First-principles data

Within HSE06, ErMnO3 [P63cm] (remark: 4f levels left out) is found to have a theoretical energy gap of 2.6 eV. Experimentally, it has an optical gap of 1.35 eV (powder, absorption edge). InPt$_5$Mn$_2$ [Pbam, No. 55] was studied in r²SCAN, where its bulk resistivity times mean free path along the axis where the product is largest equals 22.0 ×10⁻¹⁶ Ω m² and its spin polarization of the current equals 60 %. Within HSE06, Yb2V2O7 [Fd-3m] is found to have a theoretical energy gap of 2.0 eV. AgPbFeF6 [P42nm] was studied in r2SCAN+U, where its first-neighbor distance r(Fe–F) equals 1.94 Å, its first-neighbor distance r(Ag–F) equals 2.39 Å and its first-neighbor distance r(Pb–F) equals 2.41 Å. Within r²SCAN, SnMgY$_2$O$_6$ [R3, No. 146] is found to have a VB1–VB2 splitting of 0.02 eV. Within r2SCAN+rVV10, ordered Cs₀.₂₅Rb₀.₅K₀.₂₅Cl [P2/m, no. 10] is found to have a 5p orbital population per Cs atom (occupied states) of 6.0, a barycentre of the filled part of the Cs 5p band referenced to the valence band edge E$_v$ of -5.67 eV, a 4p orbital population per Rb atom (occupied states) of 6.0, a barycentre of the filled part of the Rb 4p band referenced to the valence band edge E$_v$ of -8.25 eV, a 3p orbital population per K atom (occupied states) of 6.0 and a barycentre of the filled part of the K 3p band referenced to the valence band edge E$_v$ of -11.15 eV. Within r²SCAN, Ca6HfO8 [Fm-3m] is found to have an electric field gradient V$_{zz}$ at Ca of 2.25 ×10²¹ V/m², a η of the EFG at Ca of 0.62, a magnitude of e²qQ/h at the Ca site of 2.22 MHz, a max. NQR freq. (Ca) of 0.457 MHz and an electric field gradient V$_{zz}$ at Hf of 0.00 ×10²¹ V/m². RuCuSrO$_5$ [C2/c, No. 15] was studied in r2SCAN+U, where its mean Bader basin volume V$_{Bader}$ of Sr equals 16.1 Å3, its mean Bader basin volume V$_{Bader}$ of Cu equals 11.1 Å3, its mean Bader basin volume V$_{Bader}$ of Ru equals 9.3 Å3 and its mean Bader basin volume V$_{Bader}$ of O equals 12.8 Å3. Al$_2$CuFe$_2$ [R$\bar{3}$m, No. 166] was studied in r²SCAN, where its C$_{abs}$/V of a small sphere in water (400–700 nm) equals 15 μm²/μm³ and its C$_{abs}$/V of a small sphere in water (700–1350 nm) equals 4.8 μm²/μm³. Within r2SCAN+rVV10, In$_4$Mn$_4$Se$_5$S$_5$ [Cm, No. 8] is found to have an electron m* (∥ c) of 0.18 m₀, a m$_e$*[010] of 0.18 m₀ and an effective electron mass along a* of 0.24 m₀. Within r²SCAN, Cr$_3$MoV$_6$ [P2$_1$/m, No. 11] is found to have a N(E$_F$) of 0.96 per eV per atom. ScCeSrO$_4$ [Cmc2$_1$, No. 36] was studied in r2SCAN+U shifted to the HSE06 gap, where its refractive index along the a axis at 589 nm equals 1.92, its n$_b$(589 nm) equals 1.97 and its index of refraction for c-polarized light (589 nm) equals 1.96.